Crystal, Space group, System, experiment, Method, Remark, Result
Mg₄VO₅, #12, -, -, r2SCAN+U, -, energy of formation -2.86 eV/atom
Ca2CdAs2, Cmc21, -, -, DFT (r2SCAN), -, density 4.46 g/cm³; energy above competing phases -54 meV/atom; cohesive energy 3.32 eV/atom
Zr₂S, #58, -, -, DFT (r2SCAN), -, volume 18.7 Å³/atom
In₄SnSe₈(103) surface, #81, -, -, r2SCAN+rVV10, -, surface energy 0.60 J/m2
In2SnBi2, C2/m, -, -, r2SCAN+rVV10, -, "spin polarisation of the current, negative for the minority spin 0.00 %; root-mean-square Fermi velocity 12.16 10⁵ m/s; lowest plasma frequency of any direction 7.72 eV; resistivity times mean free path 9.9 10⁻¹⁶ Ω m²; resistivity times mean free path, along the best axis 9.6 10⁻¹⁶ Ω m²; resistivity times mean free path, along the worst axis 10.4 10⁻¹⁶ Ω m²"
TiFeP, Pnma, -, -, DFT (r2SCAN), -, net moment 0.00 μB/atom
Nd(HCO₂)(SO₄)·H₂O, #76, -, -, hybrid DFT (HSE06), 4f levels left out, calculated band gap 6.44 eV
ZrRhCu2, Pmmn, (010) surface, -, r2SCAN+rVV10, -, surface energy 2.08 J/m2
ScZrN, #187, -, -, "Meep, on r2SCAN", -, wire-grid extinction ratio at 248 nm 23.1 dB; wire-grid transmittance at 248 nm 46 %
HoIrSi3, I4mm, -, -, DFT (r2SCAN), -, bulk modulus 141 GPa
CsBaBi₂, #47, -, -, "Meep, on r2SCAN", -, wire-grid extinction ratio at 365 nm 20.0 dB; wire-grid transmittance at 365 nm 67 %
Sc₄SbTe₄, #12, -, -, "Eliashberg theory (on r2SCAN's linear response, with PBEsol's spin-orbit correction)", -, thermodynamic critical field at 0 K 0 mT
MnIr₆Ga₅, #71, -, -, DFT (r2SCAN), -, bulk modulus 243 GPa
diamond cubic elemental silicon, #227, -, "volume = 20.02 Å³/atom (298 K, diffraction)", HSE06+D3, -, volume 19.6 Å³/atom
Mg₂GaAsN₄, #31, -, -, TASK, -, calculated band gap 3.43 eV
ordered ZrGe₁.₅Si₀.₅, #51, -, -, DFT (r2SCAN), -, "resistivity at 300 K of a square wire 8 nm wide in r2SCAN, with any correction for spin-orbit coupling 37.5 μΩ cm; Drude lifetime of the electrons at 300 K in r2SCAN, with any correction for spin-orbit coupling 16.5 fs; phonon-limited resistivity at 77 K by Ziman's formula in r2SCAN, with any correction for spin-orbit coupling 2.52 μΩ cm; plasma energy in r2SCAN, with any correction for spin-orbit coupling 3.68 eV; rise of the phonon-limited resistivity with temperature at 300 K in r2SCAN, with any correction for spin-orbit coupling 0.381 % per K; ratio of the highest to the lowest resistivity by direction 3.78"
BaSrAuSi3, Fmmm, -, -, DFT (r2SCAN), -, volume 25.0 Å³/atom
Hf₂Pd₃Zn(112) surface, #99, -, -, DFT (r2SCAN), -, surface energy 1.89 J/m2
GaSbO₃, #14, -, -, Boltzmann equation in r2SCAN, -, "share of the lattice thermal conductivity that is tunnelling between modes at 300 K by the Boltzmann equation in r2SCAN 10.89 %; ratio of the best direction's lattice thermal conductivity to the worst's at 300 K by the Boltzmann equation in r2SCAN 1.51; lattice thermal conductivity in its worst direction at 300 K by the Boltzmann equation in r2SCAN 3.47 W/(m K); mean width of the phonons, as a share of their frequency, at 300 K by the Boltzmann equation in r2SCAN 2.45 %; mean lattice thermal conductivity in r2SCAN at 300 K 4.53 W/(m K)"
La2SiO5, P21/c, -, -, DD-r2SCANH with spin-orbit coupling, -, excess of the least direct gap over the band gap by DD-r2SCANH 0.06 eV
K₄BeAs₂, #166, -, -, r2SCAN+rVV10, -, shear modulus 8 GPa; Young's modulus 21 GPa
Sn₃Te₂Se, #62, -, -, "Meep, on r2SCAN+rVV10 with the gap of HSE06", -, wire-grid extinction ratio at 248 nm 25.3 dB; wire-grid transmittance at 248 nm 51 %
Ba₃Lu₂O₆, #139, -, -, hybrid DFT (HSE06), -, calculated band gap 3.89 eV
BaMg₂Sb₂O₈, #148, -, -, DFT (r2SCAN), -, energy of formation -2.18 eV/atom